DFT results

Within DFT-PBEsol, C14 Mg2Lu in P63/mmc is found to have a volume of 24.2 Å3/atom.
monoclinic Sr₁₂SiGe₃O₄ in #6 was studied in DFT (r2SCAN), where its harmonic mean of the directional hole effective masses equals 0.198 m_e and its mixing energy relative to Sr₃SiO and Sr₃GeO in the Pnma structure equals 0.013 meV atom⁻¹.
PuB2C in R-3m was studied in DFT-PBEsol, where its cell parameter a equals 6.528 Å, its c-axis lattice parameter equals 10.61 Å, its mass density equals 10.60 g/cc, its mean NN distance equals 1.735 Å and its mean interatomic distance between plutonium and its 6 nearest neighbouring atoms equals 2.564 Å. When it is measured, a = 6.509, c = 10.818 Å (ThB2C-type rhombohedral, single crystal, 295 K, hexagonal setting, single-crystal X-ray diffraction).
monoclinic Al₂Ga₄P₃As₃ in #6 was studied in DFT (LDA), where its theoretical largest E_g near the Fermi energy equals 1.078 eV and its theoretical HOMO-LUMO gap equals 1.078 eV.